DFT results

With r²SCANh, we obtain for GeO [P212121] a formation enthalpy of -1.2 eV per atom. Experimentally, GeO (phase not stated) has a formation enthalpy of -254.98 kJ/mol (298 K). With r²SCAN+U, we obtain for FeTiO3 [Cc] a formation enthalpy of -2.6 eV per atom. In experiments on FeTiO3 (R-3), the formation enthalpy is -1246.4 kJ/mol (298 K). With Boltzmann equation in r²SCAN+rVV10, with Sr's mass set to 40.1, we obtain for Sr2PCl [R-3m] (temperature: 300, mass of: Sr, mass: 40.1) a wave-like tunneling fraction of the lattice thermal conductivity at 300 K from the Boltzmann transport equation in r2SCAN with the mass of one element altered of 3.71 %, a four-phonon scattering fraction for heat-carrying modes at 300 K from the Boltzmann transport equation with r2SCAN and an altered atomic mass for one element of 23.7 %, a phonon MFP at 50% κ_L accumulation at 300 K from the r2SCAN BTE with the atomic mass of one element modified of 9.8 nm, a lattice thermal conductivity along the a axis at 300 K from the Boltzmann transport equation in r2SCAN with the atomic mass of one element changed of 3.46 W m-1 K-1, a b-axis lattice thermal conductivity at 300 K (BTE, r2SCAN) with the atomic mass of one element changed of 3.46 W m-1 K-1 and a lattice thermal conductivity along the c axis at 300 K (BTE, r2SCAN, one element's mass modified) of 2.20 W m-1 K-1. Calculations on a (211)-oriented surface of CsCl-type YAl with r2SCAN meta-GGA yield a surface energy per unit area of 1.3 J/m². Calculations on Zr3Tc2Zn [P4/mmm] with r2SCAN meta-GGA yield a mass density of 8.22 g/cm^3, an energy above the convex hull of competing phases of 1 meV atom⁻¹, an E_coh per atom of 5.60 eV per atom and an electronic density of states at the Fermi level N(E_F) of 0.73 per eV per atom. With r2SCAN meta-GGA, we obtain for ordered TlTe0.5S1.5 [Pnma] a cell volume per atom of 29 Å³ per atom. When TlTe0.5S1.5 (Pnma) is measured, the volume is 27.41 Å³/atom (293 K, diffraction). With HSE06 hybrid DFT, we obtain for HgGaSbTe [R3m] a calculated smallest direct band-gap energy E_g,dir of 0.23 eV. Calculations on La4Zn2O [I4/mmm] with r²SCAN+rVV10 yield a compression modulus of 60 GPa. With r2SCAN meta-GGA, we obtain for the (211) surface of Mo3Re2C [P4132] a work function Φ of 4.3 eV. Calculations on Mg2GaAsN4 [Pmn21] with Boltzmann equation in r²SCAN yield a r2SCAN BTE coherent share of κ_lat at 300 K of 0.38 %, a lattice thermal conductivity anisotropy ratio κ_max/κ_min at 300 K (BTE, r2SCAN) of 1.46, a smallest principal value of the lattice thermal conductivity tensor at 300 K from the Boltzmann transport equation with r²SCAN of 45.71 W m-1 K-1, an average phonon broadening relative to mode frequency at 300 K from the BTE with the r2SCAN functional of 0.52 % and a mean phonon thermal conductivity at 300 K calculated with the r2SCAN functional of 59.2 W m-1 K-1. With r²SCANh, we obtain for Ag2HgSiTe2Se2 [C2] a magnetization M of 0.0 Bohr magnetons per atom. Calculations on Y5GeS4 [I4/m] with r2SCAN meta-GGA yield a magnetization M of 0.0 Bohr magnetons per atom. With r²SCANh, we obtain for monoclinic double perovskite Sr2DyTaO6 a static k value of 26. Experimentally, SrDy0.5Ta0.5O3 (alloy) has a static permittivity of 28 (ceramic, microwave frequency). With HSE06 hybrid DFT, we obtain for CdTe [P63mc] a calculated smallest direct band-gap energy E_g,dir of 1.51 eV, a mass density of 5.64 g/cm^3 and an energy above the convex hull of competing phases of -355 meV atom⁻¹. Experiment gives CdTe (F-43m) a band gap of 1.47 eV (direct) and a density of 5.9 g/cm³ (298 K). Calculations on a (100)-oriented surface of K2HgGeTe4 [I-42m] with r2SCAN meta-GGA yield a surface energy per unit area of 0.2 J/m². With r²SCAN with the gap of HSE06, with independent particles, we obtain for Mg3WN4 [Pmn21] a max. principal optical refractive index extrapolated to zero photon energy of 2.21 and a single-oscillator energy E_0 of 7.8 eV. Calculations on Mn2CoB2 [P4/mbm] with r2SCAN meta-GGA yield a largest atomic magnetic moment of 2.78 Bohr magnetons, a μ_0M_s of 1.78 T, an absolute DOS spin polarization at E_F of 48 % and an energy of the lowest non-ferromagnetic order relative to the ferromagnetic state of 95 meV per magnetic atom. With Boltzmann equation in r²SCAN+rVV10, we obtain for ZnIn2Se4 [P-3m1] a r2SCAN BTE coherent share of κ_lat at 300 K of 3.11 %, a lattice thermal conductivity anisotropy ratio κ_max/κ_min at 300 K (BTE, r2SCAN) of 6.91, a smallest principal value of the lattice thermal conductivity tensor at 300 K from r²SCAN with van der Waals interactions of 0.71 W m-1 K-1, a mean relative phonon linewidth at 300 K (dispersion-corrected r2SCAN) of 3.4 % and an average lattice thermal conductivity at 300 K from the Boltzmann transport equation with r2SCAN of 3.50 W m-1 K-1. With r2SCAN meta-GGA, we obtain for TiWSe [P4/nmm] a magnetization M of 0.0 Bohr magnetons per atom. Calculations on CsPO3 [P21/c] with r²SCAN+rVV10 yield a lattice thermal conductivity along the a axis at 300 K from the Boltzmann transport equation with r2SCAN of 0.96 W m-1 K-1, a component of the lattice thermal conductivity tensor along b at 300 K (DFT-r2SCAN, BTE) of 3.56 W m-1 K-1, a c-axis lattice thermal conductivity at 300 K from the Boltzmann transport equation with r2SCAN of 1.06 W m-1 K-1, a phonon mean free path at 50% cumulative lattice thermal conductivity at 300 K (BTE, r2SCAN) of 6.6 nm, an isotopically pure average lattice thermal conductivity at 300 K (r2SCAN, BTE) of 1.92 W m-1 K-1 and a 4ph scattering rate Γ_4ph normalised by the total rate for heat-carrying modes at 300 K (BTE with r2SCAN force constants) of 20.1 %. With r²SCAN+rVV10, we obtain for Zr2ZnSb3 [P-4m2] a compression modulus of 97 GPa. Calculations on NiPd6Ga2 [Fmmm] with r2SCAN meta-GGA yield a calculated band gap E_g of 0.0 eV. With r2SCAN meta-GGA, we obtain for Mg4ZnO5 [C2/m] a lattice thermal conductivity along the a axis at 300 K from the Boltzmann transport equation with r2SCAN of 15.73 W m-1 K-1, a component of the lattice thermal conductivity tensor along b at 300 K (DFT-r2SCAN, BTE) of 21.17 W m-1 K-1, a c-axis lattice thermal conductivity at 300 K from the Boltzmann transport equation with r2SCAN of 14.03 W m-1 K-1, a phonon mean free path at 50% cumulative lattice thermal conductivity at 300 K (BTE, r2SCAN) of 52.4 nm, an isotopically pure average lattice thermal conductivity at 300 K (r2SCAN, BTE) of 16.89 W m-1 K-1 and a r2SCAN four-phonon scattering fraction for heat-carrying modes at 300 K of 8.2 %. With AMSET without the carriers' screening of phonons (r²SCAN's bands fitted to HSE06's, with spin-orbit coupling), we obtain for MgZn2Se3 [Cmc21] (temperature: 900, bands: hse06, carriers: electrons, doping: 19) an electron mobility at 900 K (AMSET) of 62 cm²/Vs, an AMSET electron mobility along the second-best axis at 900 K of 63 cm²/Vs, a POP share of the total electron scattering rate at 900 K (pure crystal) of 95 %, an electron POP scattering rate at 900 K (undoped crystal) of 143.3 per ps, an AMSET carrier mobility at an n-type doping level of 10¹⁹ cm⁻³ and T = 900 K of 52 cm²/Vs and an electrical conductivity at an electron concentration of 10¹⁹ cm⁻³ and 900 K (AMSET) of 84 S/cm.